First-principles data

compound; symmetry; theory; magnetic moment [Bohr magnetons per atom]; lab value
orthorhombic CuNi; Pmmn; DFT (r2SCAN); 0.23; -
quaternary Heusler CoFeVSi; -; DFT (r2SCAN); 0.49; CoFeVSi (alloy, Fm-3m): saturation moment per atom = 0.525 μB (film, 10 K, saturation magnetisation)
tetragonal Mn4YLaGe4; P4/mmm; DFT (r2SCAN); 0.00; -
C16H20Cl2NiO10; P-1; r2SCAN+rVV10; 0.04; -
cubic Al16Pd7Sc6; Fm-3m; DFT (r2SCAN); 0.12; -
Ag6(TeO6)(O2); R-3; DFT (r2SCAN); 0.00; -
FeCo4; I4/m; DFT (r2SCAN); 2.10; Fe0.2Co0.8 (alloy): saturation moment per atom = 1.95 μB
orthorhombic Sc4PN2; Cmcm; DFT (r2SCAN); 0.11; -
monoclinic Ce5C6Br3; C2/m; DFT (r2SCAN); 0.00; -
Y8AuAs3Te4; R-3m; r2SCAN+rVV10; 0.05; -
monoclinic CuSc8Se3; Pm; DFT (r2SCAN); 0.04; -
tau-boride Al2Co21B6; -; DFT (r2SCAN); 0.90; -